Computed values

SrMg2Ag2 (space group I4/mmm) (on the lattice of SrMg2Zn2) was studied in HISS, where its calculated band gap equals 0.00 eV. Hf₆InGaN (space group F4̄3m) was studied in DFT (PBEsol), where its calculated band gap equals 0.00 eV. Y₄CuAuZn₂ (space group Pmm2) was studied in hybrid DFT (HSE06), where its calculated band gap equals 0.00 eV. As₂S₂Se (space group R3m) ((0001) in-plane biaxial strain of -1%) was studied in DD-RSH-CAM, where its calculated band gap equals 1.08 eV. Measurements on unstrained As2S2Se (amorphous) find an optical gap of 1.79 eV (298 K, glass; edge at 15% transmission, 0.178 cm thick (absorption about 8 cm-1), optical transmission). TlAlO2 (space group Ima2) was studied in WC, where its calculated band gap equals 2.67 eV. Within WC, TiCo₇ (space group P6̄m2) ((0001) in-plane biaxial strain of +1.5%) (remark: doubtful) is found to have a calculated band gap of 0.00 eV. Within revPBE0, BaScAuTe₃ (space group Cmcm) ((001) in-plane biaxial strain of -2.4%, no out-of-plane cell relaxation) is found to have a calculated band gap of 1.47 eV. Within DFT (PBEsol), RhNiPt₂Al₄ (space group Imm2) (-0.8% [010] uniaxial strain) is found to have a calculated band gap of 0.00 eV. 1T-NbSe₂ (+1.2% [11̄00] uniaxial strain) was studied in HSE06+D3(BJ), where its calculated band gap equals 0.00 eV. As measured, unstrained NbSe2 (P63/mmc) has a band gap of 0 eV (a metal, no gap). MnPt₄Cd₃ (space group Pmmm) (in the unit cell of MnPt₄Zn₃) was studied in DFT (r2SCAN), where its calculated band gap equals 0.00 eV. Within DFT (PBEsol), B5PN2Sb2 (space group I-4m2) is found to have a calculated band gap of 0.00 eV. Sc₄FeSeS₂ (space group P2/m) was studied in hybrid DFT (HSE06), where its calculated band gap equals 0.00 eV. V2WRe2 (space group R-3m) was studied in PBEsol+DMFT, where its calculated band gap equals 0.00 eV. Within TPSS, Li3ClI2 (space group Imm2) is found to have a calculated band gap of 4.50 eV. KBrCl₆ (space group C2/m) (sheared by +4.5% between the [100] and [010] axes) was studied in LAK, where its calculated band gap equals 2.45 eV. Pb₅Ge₆C (space group Pm) was studied in HSE12, where its calculated band gap equals 0.00 eV. Rb3KCu2Sb2 (space group Pm) was studied in DFT (r2SCAN), where its calculated band gap equals 1.42 eV. NiRh2Al3 (space group P-3m1) was studied in WC, where its calculated band gap equals 0.00 eV. Within HISS, C₉H₁₁ClN₂O (space group P1̄) (at 0.5 GPa) is found to have a calculated band gap of 4.02 eV. Within HSE06+D3(BJ), C₆H₅N₃OS (space group P2₁) (at 4 GPa) is found to have a calculated band gap of 3.35 eV. Sm₂NiSnO₆ (space group P4/mmm) was studied in DFT (PBEsol), where its calculated band gap equals 0.00 eV. Within r²SCAN+D3(BJ), Hf₃Se₄Te₂ (space group C2/m) (at 2 GPa) (remark: doubtful: the gap is so narrow that the bands may be crossed or inverted) is found to have a calculated band gap of 0.04 eV. α-Al (sheared by +2.25% between the [001] and [110] axes) was studied in HISS, where its calculated band gap equals 0.00 eV. In experiments on unstrained Al (Fm-3m), the band gap is 0 eV (a metal, no gap). Within hybrid DFT (HSE06), Ge2Si3C7 (space group Amm2) is found to have a calculated band gap of 0.00 eV. Within DFT (PBEsol), beta-MgMoO₄ (space group C2/m) ((001) in-plane biaxial strain of -1.5%) is found to have a calculated band gap of 3.61 eV. In experiments on MgMoO4 (C2/m), the optical gap is 4.97 eV (the energy at which the edge's Urbach tails converge, from 100 to 500 K, by optical absorption, on a single crystal). Within hybrid DFT (HSE06), Ca₂AsH (space group P4/nmm) (in the unit cell of Ca₂SbH) is found to have a calculated band gap of 1.46 eV. Within DFT (r2SCAN), HfMn2Ga5 (space group I4/mmm) (spins ferromagnetic) is found to have a calculated band gap of 0.00 eV. Within LAK, Nb₂Co₂In (space group P4/mbm) is found to have a calculated band gap of 0.00 eV. Rh₄AuIn₃ (space group P4/mmm) was studied in PBEsol+DMFT, where its calculated band gap equals 0.00 eV. Within PBEsol+DMFT, D019 Ni₃In (-2.4% [0001] uniaxial strain, lateral dimensions fixed) is found to have a calculated band gap of 0.00 eV. Experimentally, unstrained Ni3In (P63/mmc) has a band gap of 0 eV (a metal, no gap). W₂VSnS₈ (space group Imm2) ((010) in-plane biaxial strain of -2.25%) was studied in HSE06+D3(BJ), where its calculated band gap equals 0.00 eV. Within MS-B86bl, BaHSeI (space group P6₃mc) (in the unit cell of BaHSI) is found to have a calculated band gap of 3.99 eV.